First-principles data

MoW$_{3}$S$_{8}$ (Imm2, #44), under biaxial strain of -1% in the (010) plane / GFN1-xTB (tight binding) / calculated E$_{gap}$: 1.8 eV [measured: Mo0.25W0.75S2 (alloy, P63/mmc): band gap = 2.27 eV (1 layer, 300 K, scanning tunnelling spectroscopy)]
SnPb$_{4}$Se$_{5}$ (R$\bar{3}$m, #166) / r²SCAN / calculated E$_{gap}$: 0.5 eV
FeLaO$_{3}$ (P3m1, #156) / PW91+U / calculated E$_{gap}$: 1.4 eV
Ti$_{3}$CaBa$_{2}$O$_{9}$ (P$\bar{3}$m1, #164), cell parameters taken from Ba$_{2}$SrTi$_{3}$O$_{9}$ / r²SCAN / calculated E$_{gap}$: 2.2 eV
BiSnSbTe$_{4}$, 2D slab, uniaxial strain of +3% in the sheet plane, transverse to the shortest primitive vector, no Poisson relaxation / LAK / calculated E$_{gap}$: 0.7 eV
cubic perovskite CaCsCl$_{3}$ / PBE / calculated E$_{gap}$: 5.3 eV
MgCaAsI (Pmm2, #25) / GW (G₀W₀@PBE) / calculated E$_{gap}$: 2.0 eV
InAg (P4/mmm, #123), under biaxial strain of +0.5% in the (100) plane / LDA / calculated E$_{gap}$: 0.0 eV
MoWS$_{2}$Se$_{2}$ (P3m1, #156), under biaxial strain of -2.4% in the (0001) plane / HSE06@PBE / calculated E$_{gap}$: 0.9 eV [measured: MoWS2Se2 (alloy, P63/mmc): optical gap = 1.74 eV (nanostructure, UV-Vis absorbance)]
Sc$_{3}$C$_{2}$Br (P$\bar{3}$m1, #164) / GW (G₀W₀@PBE) / calculated E$_{gap}$: 1.0 eV
Pb$_{3}$ZnO$_{4}$ (I4mm, #107) / HSE06@PBE / calculated E$_{gap}$: 2.9 eV
Te2TiO6 (P21/c) / PBE / calculated E$_{gap}$: 2.9 eV
GaCu$_{2}$ScO$_{4}$ (P$\bar{3}$m1, #164), at p = 12 GPa / WC / calculated E$_{gap}$: 1.4 eV
GeS, 2D slab, uniaxially strained by +1.5% along a shortest lattice vector / HSE06@PBE / calculated E$_{gap}$: 2.4 eV
Ti$_{2}$SnHfO$_{8}$ (P2, #3) / r²SCAN / calculated E$_{gap}$: 3.6 eV
Pb2ZrTiO6 (Amm2) / GW (G₀W₀@PBE) / calculated E$_{gap}$: 2.8 eV
ZnCd$_{2}$S$_{2}$Se (P3m1, #156) / MS2 / calculated E$_{gap}$: 1.0 eV
InNaO$_{2}$ (R$\bar{3}$m, #166), at p = 20 GPa / PBEsol / calculated E$_{gap}$: 2.6 eV [measured: InNaO2 (R-3m): optical gap = 3.85 eV (from a Tauc plot, at an unstated temperature, by diffuse reflectance, on a powder)]
Zn$_{4}$Hg$_{2}$Se$_{5}$Te (P3m1, #156) / WC / calculated E$_{gap}$: 0.0 eV
In$_{2}$SeS, 2D slab / r2SCAN+D3(BJ) / calculated E$_{gap}$: 2.2 eV
AlSc$_{7}$N$_{8}$ (P2/m, #10) / PBE (remark: doubtful: the gap is so narrow that the bands may be crossed or inverted) / calculated E$_{gap}$: 0.1 eV
ScFeLa$_{2}$O$_{6}$ (R$\bar{3}$, #148), +3% uniaxial strain parallel to [0001] / PBE (remark: doubtful: the run may have ended in a false, metastable or unconverged electronic or spin state) / calculated E$_{gap}$: 0.0 eV
AlBP$_{2}$ (P$\bar{4}$m2, #115) / HSE06+D3(BJ) / calculated E$_{gap}$: 1.4 eV
PtTiSi (F$\bar{4}$3m, #216) / GW (G₀W₀@PBE) / calculated E$_{gap}$: 1.3 eV